Calculated properties

* cubic Mn3GaN in Pm-3m, no. 221: WC density of states within about 0.2 eV of the Fermi level 0.649 states/eV per atom, spin polarisation near the Fermi level -27.27 %, largest spin moment on one atom 0.900 μB [lab value: ordered moment = 2.34 μB (cubic, for Mn, 4.2 K)]
* AlBN2 in Pmm2: DFT (LDA) theoretical smallest direct gap 2.857 eV
* zinc-blende CdS, pressure: 4 GPa: DFT-PBEsol volume 23.4 Å³/atom [lab value: CdS (F-43m) at ambient pressure: volume = 24.81 Å³/atom (diffraction)]
* monoclinic Pt4Ge3Si3 in Pm, no. 6, [100], [001] shear strain component = +2.25%: DFT-PBEsol density of states within about 0.4 eV of the Fermi level 0.250 states/eV per atom, energy relative to the unstrained cell 2.599 meV/atom, shear stress 2.218 GPa